PBE run on LiCrCl4 (P2/c) finished: largest atomic moment = 2.66 μB, magnetisation = 0.00 T, lead of parallel spins over the best other order = -1 meV per magnetic atom
r²SCAN+U run on CsCoCl4 (C2/c) (remark: the magnetic order is undecided) finished: largest atomic moment = 2.08 μB, magnetisation = 0.13 T, lead of parallel spins over the best other order = 0.0 meV per magnetic atom
r²SCAN run on Ti6OsSi (Pm-3) finished: largest atomic moment = 0.47 μB, magnetisation = 0.37 T, size of the spin polarisation at Fermi level = 10 %, lead of parallel spins over the best other order = 11 meV per magnetic atom
r²SCAN run on YFe4Ge2 (P42/mnm) finished: largest atomic moment = 2.70 μB, magnetisation = 1.09 T, size of the spin polarisation at Fermi level = 31 %, lead of parallel spins over the best other order = 52.9 meV per magnetic atom [experimental value: YFe4Ge2 (Pnnm): ordered moment = 0.63 μB (polycrystal, for Fe, 1.5 K, neutron powder diffraction)]
PBE run on spinel ZnCr2S4 (Fd-3m) finished: largest atomic moment = 2.61 μB, magnetisation = 0.00 T, lead of parallel spins over the best other order = -13 meV per magnetic atom [experimental value: saturation moment per atom = 0.8571 μB (single crystal, in a saturating field, 1.5 K, pulsed-field magnetisation)]
r²SCAN run on Na2CrMoS4 (P2/m) finished: largest atomic moment = 2.77 μB, magnetisation = 0.00 T, lead of parallel spins over the best other order = -52 meV per magnetic atom
r²SCAN run on Eu3ZnN (Pm-3m) finished: largest atomic moment = 6.66 μB, magnetisation = 2.08 T, size of the spin polarisation at Fermi level = 78 %, lead of parallel spins over the best other order = 29 meV per magnetic atom
r²SCAN run on KNi2S2 (I4/mmm) (remark: the magnetic order is undecided) finished: largest atomic moment = 1.10 μB, magnetisation = 0.36 T, size of the spin polarisation at Fermi level = 39 %, lead of parallel spins over the best other order = 0.0 meV per magnetic atom